Simulation summary

compound; space group; case; measured; theory; result
AlAs; -; -; smallest direct gap = 2.9 eV (zinc blende, photoresponse of surface barrier contact); GW (G0W0 from PBE); calculated minimum direct band gap 2.467 eV
stephanite (Ag5SbS4); -; -; -; MACE-MPA-0 (machine-learned potential); heat of formation -0.1 eV atom⁻¹
AuAlF4; Cmmm; -; -; HSE06@PBE; calculated band gap 1.8 eV
Li2TaNbO6; R3; -2.25% uniaxial strain along [0001], other dimensions held; -; PET-MAD-S 1.6 (machine-learned potential); "ΔE vs. the undeformed cell 4.230 meV atom⁻¹; stress along the uniaxial loading direction (positive for tension) -5.768 GPa"
InAlN2; Pmc21; +2.4% biaxial strain in the (001) plane; -; DFT-r2SCAN; lowest Γ-point phonon frequency excluding acoustic modes (imaginary reported as negative) 100.4 1/cm
Pb2TiMoO6; I4/m; -; -; DFT-PBEsol; volume per atom 12 Å³/atom
α-ZrNI; -; -; -; vdW-DF2; volume per atom 26 Å³/atom
monoclinic TiSi2O6; C2; biaxially strained by -1% in the (100) plane; -; DFT-PBE; "hole effective mass mh* harmonically averaged over directions 2.886 mₑ; ΔE vs. the undeformed cell 0.561 meV atom⁻¹; average in-plane normal stress (+ tensile, − compressive) -0.603 GPa"